Calculated properties

PET-OMAD-S (machine-learned potential) predicts that Li2NbF6 (space group P-31m) has an elastic stiffness constant C44 of 41.34 GPa, a Hill-averaged Poisson ratio of 0.273, a polycrystalline longitudinal elastic wave velocity v_l of 5.180 km/s, an aggregate shear-wave velocity V_S of 2.893 km/s and a Debye temperature Θ_D from the average sound velocity of 434.1 K.
PET-OMat-S (machine-learned potential) gives TlBiS2 (space group R3m) an elastic stiffness constant C44 of 11.30 GPa, a Hill-averaged Poisson ratio of 0.312, a polycrystalline longitudinal elastic wave velocity v_l of 2.725 km/s, an aggregate shear-wave velocity V_S of 1.425 km/s and a Debye temperature Θ_D from the average sound velocity of 156.1 K.
SevenNet-l3i5 (machine-learned potential) predicts that ordered Mo0.25W0.75Co2 (space group P-4m2) has an elastic stiffness constant C44 of 144.1 GPa, a Hill-averaged Poisson ratio of 0.315, a polycrystalline longitudinal elastic wave velocity v_l of 6.220 km/s, an aggregate shear-wave velocity V_S of 3.231 km/s and a Debye temperature Θ_D from the average sound velocity of 468.6 K.
PET-OMAD-S (machine-learned potential) predicts that Ag8Si (space group I4/mmm) has an elastic stiffness constant C44 of 44.60 GPa, a Hill-averaged Poisson ratio of 0.373, a polycrystalline longitudinal elastic wave velocity v_l of 3.955 km/s, an aggregate shear-wave velocity V_S of 1.782 km/s and a Debye temperature Θ_D from the average sound velocity of 235.7 K.
SevenNet-0 (machine-learned potential) gives Ca3STe2 (space group P-3m1) an elastic stiffness constant C44 of 24.45 GPa, a Hill-averaged Poisson ratio of 0.284, a polycrystalline longitudinal elastic wave velocity v_l of 4.298 km/s, an aggregate shear-wave velocity V_S of 2.362 km/s and a Debye temperature Θ_D from the average sound velocity of 253.2 K.
PET-OMAD-S (machine-learned potential) gives Cd4SnSe2Te3 (space group R3m) an elastic stiffness constant C44 of 28.48 GPa, a Hill-averaged Poisson ratio of 0.319, a polycrystalline longitudinal elastic wave velocity v_l of 3.453 km/s, an aggregate shear-wave velocity V_S of 1.779 km/s and a Debye temperature Θ_D from the average sound velocity of 201.0 K.
PBEsol gives CaTl2Se2O8 (space group R-3m) an elastic stiffness constant C44 of 7.87 GPa.
PET-OMAD-S (machine-learned potential) gives YScCS (space group P6_3mc) an elastic stiffness constant C44 of 88.50 GPa, a Hill-averaged Poisson ratio of 0.205, a polycrystalline longitudinal elastic wave velocity v_l of 7.109 km/s, an aggregate shear-wave velocity V_S of 4.332 km/s and a Debye temperature Θ_D from the average sound velocity of 557.2 K.
SevenNet-l3i5 (machine-learned potential) gives Ru5Mo3 (space group P4/mmm) (remark: doubtful: the cell is unstable against strain in DFT) an elastic stiffness constant C44 of 123.4 GPa and a Hill-averaged Poisson ratio of 0.379.
PET-OMAD-S+D3(BJ) (machine-learned potential) predicts that Sr2SnI6 (space group R-3m) has an elastic stiffness constant C44 of 8.56 GPa and a Hill-averaged Poisson ratio of 0.301.
SevenNet-0 (machine-learned potential) gives Zn2SnSiO6 (space group R3) an elastic stiffness constant C44 of 86.67 GPa, a Hill-averaged Poisson ratio of 0.301, a polycrystalline longitudinal elastic wave velocity v_l of 7.268 km/s, an aggregate shear-wave velocity V_S of 3.875 km/s and a Debye temperature Θ_D from the average sound velocity of 594.4 K.
PET-OMat-S (machine-learned potential) predicts that Ti5WCo4 (space group P4/mmm) has an elastic stiffness constant C44 of 60.84 GPa, a Hill-averaged Poisson ratio of 0.347, a polycrystalline longitudinal elastic wave velocity v_l of 5.391 km/s, an aggregate shear-wave velocity V_S of 2.606 km/s and a Debye temperature Θ_D from the average sound velocity of 363.5 K.
MACE-MPA-0 (machine-learned potential) predicts that Y5Sc3Sb8 (space group R-3m) has an elastic stiffness constant C44 of 49.61 GPa, a Hill-averaged Poisson ratio of 0.245, a polycrystalline longitudinal elastic wave velocity v_l of 4.408 km/s, an aggregate shear-wave velocity V_S of 2.562 km/s and a Debye temperature Θ_D from the average sound velocity of 277.7 K.
PET-OMat-S (machine-learned potential) predicts that LuCoC2 (space group P4/nmm) has an elastic stiffness constant C44 of 72.79 GPa, a Hill-averaged Poisson ratio of 0.273, a polycrystalline longitudinal elastic wave velocity v_l of 5.681 km/s, an aggregate shear-wave velocity V_S of 3.175 km/s and a Debye temperature Θ_D from the average sound velocity of 474.9 K. In the lab, LuCoC2 (orthorhombic CeNiC2-type, Amm2) shows a Debye temperature of 444 K (calorimetric, low temperature specific heat).
MACE-MPA-0 (machine-learned potential) predicts that KNaMnCl6 (space group P312) has an elastic stiffness constant C44 of 3.20 GPa, a Hill-averaged Poisson ratio of 0.296, a polycrystalline longitudinal elastic wave velocity v_l of 2.616 km/s, an aggregate shear-wave velocity V_S of 1.409 km/s and a Debye temperature Θ_D from the average sound velocity of 148.6 K.
PET-MAD-S 1.6 (machine-learned potential) predicts that Hg3Zn3SSe5 (space group P3m1) (keeping the Hg3Cd3SSe5 lattice) has an elastic stiffness constant C44 of 18.14 GPa, a Hill-averaged Poisson ratio of 0.235, a polycrystalline longitudinal elastic wave velocity v_l of 3.115 km/s, an aggregate shear-wave velocity V_S of 1.833 km/s and a Debye temperature Θ_D from the average sound velocity of 197.6 K.
SevenNet-0 (machine-learned potential) gives Ta7Mo (space group P4/mmm) an elastic stiffness constant C44 of 12.61 GPa, a Hill-averaged Poisson ratio of 0.459, a polycrystalline longitudinal elastic wave velocity v_l of 3.798 km/s, an aggregate shear-wave velocity V_S of 1.043 km/s and a Debye temperature Θ_D from the average sound velocity of 135.4 K.
HSE06 gives RuPdP (space group F-43m) an elastic stiffness constant C44 of 52.02 GPa, a Hill-averaged Poisson ratio of 0.334, a polycrystalline longitudinal elastic wave velocity v_l of 6.196 km/s, an aggregate shear-wave velocity V_S of 3.094 km/s and a Debye temperature Θ_D from the average sound velocity of 428.3 K.
PBEsol gives CrFe5Zn2 (space group I4/mmm) (remark: doubtful) an elastic stiffness constant C44 of 151.3 GPa, a Hill-averaged Poisson ratio of 0.257, a polycrystalline longitudinal elastic wave velocity v_l of 6.339 km/s, an aggregate shear-wave velocity V_S of 3.624 km/s and a Debye temperature Θ_D from the average sound velocity of 537.3 K.
SevenNet-l3i5 (machine-learned potential) predicts that Rh3Ag2 (space group R-3m) has an elastic stiffness constant C44 of 27.79 GPa, a Hill-averaged Poisson ratio of 0.383, a polycrystalline longitudinal elastic wave velocity v_l of 4.418 km/s, an aggregate shear-wave velocity V_S of 1.921 km/s and a Debye temperature Θ_D from the average sound velocity of 258.1 K.
MACE-MPA-0 (machine-learned potential) gives Ba2FePbO6 (space group P4/mmm) an elastic stiffness constant C44 of 53.67 GPa, a Hill-averaged Poisson ratio of 0.267, a polycrystalline longitudinal elastic wave velocity v_l of 5.061 km/s, an aggregate shear-wave velocity V_S of 2.856 km/s and a Debye temperature Θ_D from the average sound velocity of 385.4 K.
PBEsol predicts that CoLi7 (space group Fm-3m) (remark: not the ground state) has an elastic stiffness constant C44 of 18.28 GPa, a maximum local spin moment of 1.369 Bohr magnetons, a Hill-averaged Poisson ratio of 0.263, a polycrystalline longitudinal elastic wave velocity v_l of 4.997 km/s, an aggregate shear-wave velocity V_S of 2.834 km/s and a Debye temperature Θ_D from the average sound velocity of 373.0 K.
BLYP predicts that Au2AgSb (space group P4/mmm) has an elastic stiffness constant C44 of 2.52 GPa.
PET-MAD-S 1.6 (machine-learned potential) gives SrAg6F8 (space group R-3) an elastic stiffness constant C44 of 26.68 GPa, a Hill-averaged Poisson ratio of 0.415, a polycrystalline longitudinal elastic wave velocity v_l of 3.509 km/s, an aggregate shear-wave velocity V_S of 1.336 km/s and a Debye temperature Θ_D from the average sound velocity of 180.6 K.
PET-OMat-S (machine-learned potential) predicts that WHfSi3C5 (space group P3m1) has an elastic stiffness constant C44 of 50.51 GPa, a Hill-averaged Poisson ratio of 0.306, a polycrystalline longitudinal elastic wave velocity v_l of 6.505 km/s, an aggregate shear-wave velocity V_S of 3.437 km/s and a Debye temperature Θ_D from the average sound velocity of 498.1 K.
MACE-MPA-0 (machine-learned potential) predicts that Pr2HfN2S2 (space group I4/mmm) has an elastic stiffness constant C44 of 35.71 GPa, a Hill-averaged Poisson ratio of 0.267, a polycrystalline longitudinal elastic wave velocity v_l of 5.089 km/s, an aggregate shear-wave velocity V_S of 2.869 km/s and a Debye temperature Θ_D from the average sound velocity of 359.9 K.
PET-MAD-S 1.6 (machine-learned potential) gives Pd4Ag2AlZn (space group P4/mmm) an elastic stiffness constant C44 of 69.49 GPa, a Hill-averaged Poisson ratio of 0.328, a polycrystalline longitudinal elastic wave velocity v_l of 4.293 km/s, an aggregate shear-wave velocity V_S of 2.170 km/s and a Debye temperature Θ_D from the average sound velocity of 293.1 K.
PET-OMat-S (machine-learned potential) predicts that Ta7TiAu4 (space group I4mm) has an elastic stiffness constant C44 of 69.94 GPa, a Hill-averaged Poisson ratio of 0.357, a polycrystalline longitudinal elastic wave velocity v_l of 3.965 km/s, an aggregate shear-wave velocity V_S of 1.868 km/s and a Debye temperature Θ_D from the average sound velocity of 239.6 K.
PET-OMat-S (machine-learned potential) gives TaNbGe (space group P-62m) an elastic stiffness constant C44 of 81.62 GPa, a Hill-averaged Poisson ratio of 0.333, a polycrystalline longitudinal elastic wave velocity v_l of 5.020 km/s, an aggregate shear-wave velocity V_S of 2.513 km/s and a Debye temperature Θ_D from the average sound velocity of 324.8 K.
MACE-MPA-0 (machine-learned potential) predicts that Ba2SrAlO (space group P4/mmm) has an elastic stiffness constant C44 of 29.23 GPa, a Hill-averaged Poisson ratio of 0.223, a polycrystalline longitudinal elastic wave velocity v_l of 3.952 km/s, an aggregate shear-wave velocity V_S of 2.359 km/s and a Debye temperature Θ_D from the average sound velocity of 246.5 K.
PET-OMat-S (machine-learned potential) predicts that In2Al5P3Sb4 (space group R3m) has an elastic stiffness constant C44 of 24.89 GPa, a Hill-averaged Poisson ratio of 0.277, an estimated Vickers hardness (empirical correlation) of 4.155 GPa, a polycrystalline longitudinal elastic wave velocity v_l of 4.685 km/s, an aggregate shear-wave velocity V_S of 2.603 km/s and a Debye temperature Θ_D from the average sound velocity of 285.7 K.
EAM (force field) predicts that TaNi7 (space group I4/mmm) has an elastic stiffness constant C44 of 117.3 GPa, a Hill-averaged Poisson ratio of 0.304, a polycrystalline longitudinal elastic wave velocity v_l of 5.399 km/s, an aggregate shear-wave velocity V_S of 2.865 km/s and a Debye temperature Θ_D from the average sound velocity of 423.5 K.